Calculated properties

Within AM05, cubic manganese selenide [F-43m, cubic] (spin-unpolarized) (remark: doubtful) is found to have a D(E) averaged from about 0.4 eV below to about 0.4 eV above E_F of 1.314 states/eV per atom.

Within MACE-MPA-0 (machine-learned potential), tetragonal Au2O4Pb [I41/a, tetragonal] is found to have an atomic volume of 14.6 Å3/atom.

orthorhombic HfNZr [Cmmm, orthorhombic] ((100)-plane biaxial strain: -3.6%, cell clamped out of plane) was studied in PBE, where its calculated E_gap equals 0.00 eV.

Within MACE-MPA-0+D3(BJ) (machine-learned potential), In2Hf2O7 [C2/m] is found to have an atomic volume of 15.3 Å3/atom.

Ba2LaTaO6 [R-3] was studied in PBE (remark: doubtful: the cell is unstable against strain in DFT), where its elastic stiffness coefficient c11 equals 155.4 GPa, its elastic stiffness coefficient c12 equals 149.5 GPa, its elastic stiffness coefficient c13 equals 85.58 GPa, its elastic stiffness coefficient c33 equals 171.5 GPa and its elastic stiffness coefficient c44 equals -22.23 GPa.

Within PBE, trigonal Fe2Ni [P-3m1, trigonal] (-1.2% (0001) biaxial strain) (remark: doubtful) is found to have an E_strain of 4.574 meV/atom.

Within PBE, tetragonal AuNiSi4 [P4/mmm, tetragonal] (6 GPa) is found to have an atomic volume of 15.2 Å3/atom.

Within HSE06, parascandolaite (potassium magnesium fluoride) is found to have a calculated minimum direct band gap of 9.832 eV.

diamond (carbon) (+3% (001) biaxial strain) was studied in AIREBO (force field), where its wavenumber of the lowest-lying optical phonon at the Brillouin zone centre (negative if imaginary) equals 1448 1/cm.

InGaAl2N4 [P-42m] (+1.6% uniaxial strain along [001]) was studied in WC, where its reciprocal of the direction-averaged inverse hole effective mass equals 0.477 m_0.

trigonal Ag2Li [P-3m1, trigonal] was studied in PET-OMat-S (machine-learned potential), where its atomic volume equals 16.9 Å3/atom.

3R-NbS2 [R3m] was studied in PBE+D3(BJ), where its D(E) averaged from about 0.2 eV below to about 0.2 eV above E_F equals 0.861 states/eV per atom and its average Fermi velocity equals 2.488 10⁵ m/s.

monoclinic ordered PbS0.25Se0.25Te0.5 [P2/m, monoclinic] was studied in PW91, where its calculated minimum direct band gap equals 0.608 eV.

hexagonal N3NbTaV [P-6, hexagonal] was studied in PBE (remark: doubtful: it includes the strain energy of another functional's geometry), where its formation energy equals -1.12 eV/atom.

Within r²SCAN+D3(BJ), AuO2F6 [P-1] (+4.5% biaxial strain in the (001) plane) is found to have an a-axis length of 4.930 Å, a b-axis length of 5.184 Å, a lattice parameter c of 4.849 Å, a mass per unit volume of 4.976 g/cm^3, an average nearest-neighbor distance of 1.751 Å and a shortest F–X distance (X in the first shell) of 1.917 Å. In the lab, AuO2F6 (P-1) shows a = 4.935, b = 4.98, c = 5.013 Å (single crystal, 151 K, single-crystal X-ray diffraction, on the paper's own axes).

hexagonal ordered Si0.5Sn0.5 [P63mc, hexagonal] ((0001)-plane biaxial strain: +1%, cell clamped out of plane) was studied in TPSS (remark: without LO-TO splitting), where its highest phonon wavenumber at q = 0 (without LO–TO splitting) equals 334 1/cm.

Within PBEsol, Pt5InP [P4/mmm] (+1.5% biaxial strain in the (001) plane, other dimensions held) is found to have an average nearest-neighbor distance of 2.565 Å, a shortest In–X distance (X in the first shell) of 2.835 Å and a longest In bond length in the first coordination shell of 2.880 Å.

monoclinic sodium zinc orthosilicate [Pc, monoclinic] (-2.4% (001) biaxial strain) was studied in PBE (remark: doubtful), where its reciprocal of the direction-averaged inverse hole effective mass equals 2.948 m_0.

trigonal Mo2N3Ta [P-3m1, trigonal] (-1.5% (10-10) biaxial strain) was studied in r2SCAN, where its D(E) averaged from about 0.4 eV below to about 0.4 eV above E_F equals 0.393 states/eV per atom.

Mo2Si5C7 [R3m] was studied in GFN1-xTB (tight binding), where its atomic volume equals 12.1 Å3/atom.

orthorhombic bismuth phosphate [Cmcm, orthorhombic] (6 GPa) was studied in PBEsol, where its a-axis length equals 6.878 Å, its b-axis length equals 6.225 Å, its lattice parameter c equals 7.039 Å, its mass per unit volume equals 6.699 g/cm^3, its average nearest-neighbor distance equals 1.676 Å and its shortest P–X distance (X in the first shell) equals 1.540 Å. Experimentally, BiPO4 (P21/m) at ambient pressure has a density of 6.323 g/cm³.

orthorhombic CrH2Sc [Pmmm, orthorhombic] (+1% [001] uniaxial strain) was studied in PBEsol, where its wavenumber of the lowest-lying optical phonon at the Brillouin zone centre (negative if imaginary) equals 165.7 1/cm.

Within PBE, LiGaHf2O6 [Pmm2] (remark: doubtful: it includes the strain energy of another functional's geometry) is found to have a formation energy of -2.46 eV/atom.

Within PBE, hexagonal yttrium monotelluride [P-6m2, hexagonal] (+1.5% (0001) biaxial strain) is found to have a wavenumber of the lowest-lying optical phonon at the Brillouin zone centre (negative if imaginary) of 149.7 1/cm.